Formula, Symmetry, expt., Theory, Volume [Å³ per atom]
cubic Laves phase YCo2, -, volume = 15.65 Å³/atom (diffraction), r2SCAN meta-GGA, 15.4
F1 Sb1 Th1, "I41md, #109", -, r²SCAN+rVV10, 22.9
C8 Lu6 Nb3, "P1, #1", -, r2SCAN meta-GGA, 14.3
Al2 O9 Rh4, "P-3c1, #165", -, HSE06 hybrid DFT, 9.8
LaNiZn, P-62m, -, r2SCAN meta-GGA, 19.7
Br2 Cl1 Cs1 Hg1, "P4/mmm, #123", -, r²SCAN+rVV10, 32.6
Ir9 La4 Si2, "P-3m1, #164", -, r²SCAN+rVV10, 18.0
Al7 In2 P9 Zn2, "Imm2, #44", -, r²SCAN+rVV10, 21.4
Hf1 Ta1, "P4/nmm, #129", -, r2SCAN meta-GGA, 20.2
Cu2 La2 O35 Pd2 Sr13 Ti6, "Cm, #8", -, r2SCAN meta-GGA, 12.9
Ba1 N4 Ni20, "P4/mmm, #123", -, r2SCAN meta-GGA, 12.1
Ge3 O16 Ti3 Zn4, "R32, #155", -, HSE06 hybrid DFT, 11.1